Formula  Symmetry  System  Theory  Result  experiment
NbTaLi2O6  R3  zirconium atom occupying a tantalum lattice site (Zr_{Ta}), 1 in 4  PBEsol  unit-cell edge length a 5.153 Å; cell parameter along the c axis 13.88 Å; mean dopant-site bond length (CN = 6) 2.081 Å; ΔV/V (per-atom volumes) 1.209 %  -
Co2PtPdSi2  P-4m2  In substituting for Pd, 1 in 4  PBE  unit-cell edge length a 3.927 Å; cell parameter along the c axis 5.496 Å; mean dopant-site bond length (CN = 10) 2.701 Å; ΔV/V (per-atom volumes) 1.942 %  -
GaIn2PAs2  Cm  -  PBEsol  unit-cell edge length a 13.74 Å; b lattice parameter 4.151 Å; cell parameter along the c axis 5.879 Å  -
Co4NbTa  F-43m  molybdenum atom occupying a tantalum lattice site (Mo_{Ta}), 1 in 4  PBEsol  unit-cell edge length a 6.624 Å; mean dopant-site bond length (CN = 16) 2.758 Å; ΔV/V (per-atom volumes) -0.579 %  -
Ti4N4SO  Cm  -  PBE  unit-cell edge length a 5.965 Å; b lattice parameter 10.66 Å; cell parameter along the c axis 5.392 Å  -
CuCoGeSi  Pmc21  -  PBEsol  unit-cell edge length a 3.402 Å; b lattice parameter 5.722 Å; cell parameter along the c axis 5.283 Å; crystal density 7.206 g/cm³; mean NN distance 2.303 Å; minimum nearest-neighbour distance 2.243 Å  -
Al10MoNb  R-3  -  r²SCAN  unit-cell edge length a 4.950 Å; cell parameter along the c axis 26.35 Å  -
Ti4CN3  R-3m  -  PBEsol  unit-cell edge length a 2.989 Å; cell parameter along the c axis 29.32 Å  -
aluminum hydride  Pnnm  -  PBEsol  unit-cell edge length a 5.406 Å; b lattice parameter 7.323 Å; cell parameter along the c axis 5.728 Å; crystal density 1.318 g/cm³; mean NN distance 1.710 Å; minimum nearest-neighbour distance 1.687 Å  a = 5.381, b = 7.356, c = 5.775 Å (293 K, diffraction, on the paper's own axes); AlH3 (R-3c): density 1.42 g/cm³
β-LaSc3B4O12  R32  Ge substituting for B (site 1 of 2), 12.5% Ge  PBEsol  unit-cell edge length a 9.923 Å; cell parameter along the c axis 7.911 Å; mean dopant-site bond length (CN = 3) 1.763 Å; ΔV/V (per-atom volumes) 1.927 %  -
SrSi2  P4132  Ba substituting for Sr, 25% Ba  r²SCAN  unit-cell edge length a 6.592 Å; mean dopant-site bond length (CN = 8) 3.351 Å; ΔV/V (per-atom volumes) 2.405 %  -
Ti2ZrPb3O9  Pm  indium atom occupying a titanium lattice site (In_{Ti}) (6-fold site), 1 in 4  PBEsol  unit-cell edge length a 5.890 Å; b lattice parameter 3.965 Å; cell parameter along the c axis 9.020 Å; mean dopant-site bond length (CN = 6) 2.157 Å; ΔV/V (per-atom volumes) 3.759 %  -
GeSiN2O  P21  -  PBEsol  unit-cell edge length a 5.390 Å; b lattice parameter 5.001 Å; cell parameter along the c axis 5.405 Å; crystal density 3.693 g/cm³; mean NN distance 1.707 Å; angle β between the conventional lattice vectors a and c 116.7 deg  -
B19 PtMo  -  -  PBEsol  unit-cell edge length a 4.455 Å; b lattice parameter 2.718 Å; cell parameter along the c axis 4.913 Å  a = 4.475, b = 2.729, c = 4.914 Å (on the paper's own axes)
Zr2Hf3N5  C2/m  tungsten atom occupying a zirconium lattice site (W_{Zr}), 1 in 6  r²SCAN  unit-cell edge length a 5.549 Å; b lattice parameter 3.204 Å; cell parameter along the c axis 13.23 Å; mean dopant-site bond length (CN = 6) 2.279 Å; ΔV/V (per-atom volumes) -1.101 %  -
pyrite-type ruthenium dioxide  -  chlorine atom occupying an oxygen lattice site (Cl_{O}), 1 in 16  PBEsol  unit-cell edge length a 4.883 Å; mean dopant-site bond length (CN = 3) 2.151 Å; ΔV/V (per-atom volumes) 4.092 %  -
NiCo3Si8  Pmmm  copper atom occupying a cobalt lattice site (Cu_{Co}) (site 1 of 2), 1 in 6  PBE  unit-cell edge length a 3.819 Å; b lattice parameter 5.394 Å; cell parameter along the c axis 7.614 Å; mean dopant-site bond length (CN = 8) 2.396 Å; ΔV/V (per-atom volumes) 1.346 %  -
Ge2Si3  Cm  B substituting for Si (next to 1 Ge and 3 Si), 1 in 18  PBEsol  unit-cell edge length a 6.684 Å; b lattice parameter 19.39 Å; cell parameter along the c axis 3.862 Å; mean dopant-site bond length (CN = 4) 2.083 Å; ΔV/V (per-atom volumes) -3.118 %  -
Ni6GaSi  P4/mmm  Pt substituting for Ni (next to 4 Ga and 8 Ni), 1 in 24  PBEsol  unit-cell edge length a 3.516 Å; cell parameter along the c axis 7.031 Å; mean dopant-site bond length (CN = 12) 2.562 Å; ΔV/V (per-atom volumes) 1.706 %  -
Al3Ag  P4/mmm  silicon atom occupying an aluminum lattice site (Si_{Al}) (next to 4 Ag and 8 Al), under -1% of biaxial strain in the (001) plane, 16.7% Si  PBE  unit-cell edge length a 2.860 Å; cell parameter along the c axis 8.067 Å; mean dopant-site bond length (CN = 12) 2.861 Å; ΔV/V (per-atom volumes) 0.220 %  -
Cd3SSe2  P-3m1  antimony atom occupying a sulfur lattice site (Sb_{S}), 1 in 4  r²SCAN  unit-cell edge length a 4.005 Å; cell parameter along the c axis 9.848 Å; mean dopant-site bond length (CN = 6) 2.887 Å; ΔV/V (per-atom volumes) 3.089 %  -
cesium tetrachloromercurate  P21  -  PBEsol  unit-cell edge length a 7.404 Å; b lattice parameter 7.337 Å; cell parameter along the c axis 9.707 Å; crystal density 4.071 g/cm³; mean NN distance 2.757 Å; angle β between the conventional lattice vectors a and c 109.8 deg  -
CuMg2  Fddd  -  r²SCAN  unit-cell edge length a 5.203 Å; b lattice parameter 8.949 Å; cell parameter along the c axis 18.21 Å; crystal density 3.514 g/cm³; mean NN distance 2.659 Å; minimum nearest-neighbour distance 2.589 Å  a = 5.284, b = 9.07, c = 18.25 Å (diffraction, on the paper's own axes)
YNiC2  Amm2  -  r²SCAN  unit-cell edge length a 3.609 Å; b lattice parameter 4.490 Å; cell parameter along the c axis 5.985 Å; crystal density 5.878 g/cm³; mean NN distance 1.825 Å; minimum nearest-neighbour distance 1.368 Å  a = 3.572, b = 4.507, c = 6.032 Å (single crystal, 320 K, single-crystal X-ray diffraction, on the paper's own axes)